DFT results

formula & space group & theory & average volume per atom [Å³/atom] & observed \\
\hline
Ag$_3$Ca$_3$As$_2$P & P$\bar{6}$2m, #189 & PET-MAD-S 1.6 (machine-learned potential) & 20.9 & - \\
Al$_2$NP & R3m, #160 & PET-OMat-S (machine-learned potential) & 15.2 & - \\
Te$_3$Se$_5$ & Pm$\bar{3}$m, #221 & SevenNet-l3i5 (machine-learned potential) & 26.2 & - \\
A15 GaNb$_3$ & - & DFT-LDA & 16.4 & volume = 17.21 Å³/atom (diffraction) \\
Li2PtSb & F-43m & SevenNet-l3i5 (machine-learned potential) & 16.1 & - \\
cubic AlP & - & r2SCAN meta-GGA & 20.5 & - \\
SnCdO$_3$ & C2/m, #12 & GGA-PBEsol & 13.6 & - \\
Sn$_2$TiS$_3$Se$_3$ & R3, #146 & PBE+D3(BJ) & 23.1 & - \\